Ag1 Cr1 Se1 Te1 [R3m], at 2 GPa
functional: RPBE
net magnetic moment μ: 0.75 μB per atom

Ba3ZrSn2O9 [P4/mmm], -0.5% uniaxial strain along [001]
functional: rigid-ion Morse (force field)
strain energy: 0.293 meV per atom
σ_uniaxial (tensile > 0): -1.314 GPa

Al1 B3 N4 [C2/m], +1% biaxial strain in the (001) plane, other dimensions held
functional: LDA
calculated min. direct gap: 2.736 eV

In4GaAlN6 [P3m1]
functional: PW91
remark: doubtful: it includes the strain energy of another functional's geometry
formation energy: -0.19 eV/atom

Ge1 O4 Ti1 [P312]
functional: r²SCAN
remark: doubtful
hole conductivity effective mass (directional harmonic mean): 2.540 mₑ

Cd3 Se1 Te2 [P-3m1]
functional: LDA
DOS within ~0.2 eV of E_F: 0.382 states/eV per atom

Co2 O3 Sr1 [Cmmm], spins alternating (001) planes
functional: GGA-PBE
theoretical density: 5.204 g/cm³
mean distance to the closest neighbouring atom: 2.001 Å

ordered W0.25Mo0.75Se2 [Imm2]
functional: optB88-vdW
formation energy: -0.63 eV/atom

cubic BaSnO3 [Pm-3m]
functional: HSE06@PBE
calculated min. direct gap: 2.979 eV
lab value: smallest direct gap = 3.57 eV (cubic perovskite, single crystal, 300 K, STEM-EELS)

B2 Co1 Fe1 Ni2 [Fmm2], +2.4% uniaxial strain along [010], other dimensions held
functional: GGA-PBEsol
remark: doubtful
net magnetic moment μ: 0.50 μB per atom

Al1 Mo1 Os2 [Fm-3m]
functional: MACE-MPA-0 (machine-learned potential)
remark: without LO-TO splitting
highest-frequency Γ mode without LO–TO splitting: 258 cm⁻¹

Bi2 Cd1 Pb1 [P-4m2]
functional: LDA
atomic volume: 28.2 Å3/atom

ordered LiCl0.75Br0.25 [C2/m], +2.4% biaxial strain in the (010) plane
functional: GGA-PBEsol
strain energy: 3.790 meV per atom
average in-plane stress (σ_xx + σ_yy)/2 (tensile > 0): 1.560 GPa

ordered In0.5Al0.5N [P3m1]
functional: GGA-PBE
theoretical density: 5.316 g/cm³
mean distance to the closest neighbouring atom: 1.977 Å
lattice parameter along the a axis: 3.340 Å
cell parameter along the c axis: 21.96 Å
average In-site bond length (4 nearest neighbors): 2.135 Å

hexagonal Ni2In [P63/mmc]
functional: WC
remark: doubtful
DOS within ~0.2 eV of E_F: 0.647 states/eV per atom

ordered Si0.5Ge0.5 [C2/c]
functional: GGA-PBEsol
atomic volume: 21.4 Å3/atom

Na3AsS4 (sodium tetrathioarsenate) [I-43m], on the lattice of Na3PS4
functional: MACE-MPA-0+D3(BJ) (machine-learned potential)
modulus of rigidity (Hill average): 12.92 GPa
polycrystalline Young's modulus (Hill): 34.55 GPa
elastic modulus C11: 63.56 GPa
elastic modulus C12: 21.33 GPa
elastic modulus C44: 9.19 GPa
ν_VRH: 0.337

TaNbC2 [P3m1]
functional: GGA-PBE
lattice parameter along the a axis: 3.169 Å
cell parameter along the c axis: 15.52 Å
theoretical density: 10.99 g/cm³
mean distance to the closest neighbouring atom: 2.233 Å

C5 Hf1 Ti3 W1 [R3m]
functional: GGA-PBEsol
lattice parameter along the a axis: 3.087 Å
cell parameter along the c axis: 37.86 Å
theoretical density: 9.026 g/cm³
mean distance to the closest neighbouring atom: 2.171 Å
min. C–1NN distance: 2.158 Å
maximum first-shell C–neighbour separation r_max: 2.272 Å

ordered InSbSe0.5Te2.5 [Pm]
functional: r2SCAN+D3(BJ)
remark: doubtful
DOS within ~0.2 eV of E_F: 0.074 states/eV per atom

ordered Sn0.25Ge0.75 [P3m1], +1.6% biaxial strain in the (0001) plane
functional: r²SCAN
DOS within ~0.2 eV of E_F: 0.049 states/eV per atom

ordered ZnS0.5Se0.5 [Ima2]
functional: Stillinger-Weber (force field)
atomic volume: 21.5 Å3/atom

CSi3O8 [Fmm2]
functional: HSE06@PBE
calculated min. direct gap: 7.101 eV

Hf5 N5 O2 [C2/m]
functional: GGA-PBEsol
DOS within ~0.4 eV of E_F: 0.123 states/eV per atom